DFT results

* Rb2TeO3 (P321): r2SCAN-L mean atomic volume 22.7 A^3/atom; vs experimental value: Rb2TeO3 (C2/m): volume = 22.73 Å³/atom (diffraction)
* Ti5Pb (Cmmm): hybrid DFT (HSE06) mean atomic volume 18.1 A^3/atom
* CaIn2SnO6 (R3), at 6 GPa: HISS mean atomic volume 12.3 A^3/atom
* Li3ClI2 (Imm2): r2SCAN+SOC mean atomic volume 28.3 A^3/atom
* Ga₄P₃Bi (#215): PBEsol+D3(BJ) mean atomic volume 22.4 A^3/atom
* zinc-blende ZnS, +0.8% biaxial strain parallel to (110): Stillinger-Weber (force field) mean atomic volume 19.9 A^3/atom; vs experimental value: unstrained ZnS (F-43m): volume = 19.78 Å³/atom (diffraction)
* germanium ditelluride (#43), +3% biaxial strain parallel to (001): PET-OMat-S+D3(BJ) (machine-learned potential) mean atomic volume 36.3 A^3/atom
* TiNbCN (#187): DFT (r2SCAN) mean atomic volume 10.8 A^3/atom
* Pb₂Sn₃Si₃ (#156), +0.5% biaxial strain parallel to (101̄0): PBEsol+D3(BJ) mean atomic volume 29.8 A^3/atom
* PdRb₂F₅ (#123): HSE12s mean atomic volume 19.8 A^3/atom
* CdZnSr₄P₂As₂ (#6): DFT (PBEsol) mean atomic volume 27.9 A^3/atom
* Al₃PdRh₂Zr₃ (#189): DFT (r2SCAN) mean atomic volume 17.3 A^3/atom
* Sn₇Ge (#121): DFT-LDA mean atomic volume 25.1 A^3/atom
* Cu2NiSiO4 (P2/m), -1.6% uniaxial strain along [001]: DFT (PBEsol) mean atomic volume 9.9 A^3/atom
* Bi₃GaHf₂ (#115), -3% biaxial strain parallel to (001): DFT (PBEsol) mean atomic volume 22.5 A^3/atom
* AlNbO4 (Pnc2), +1.6% uniaxial strain along [100]: DFT (r2SCAN) mean atomic volume 10.2 A^3/atom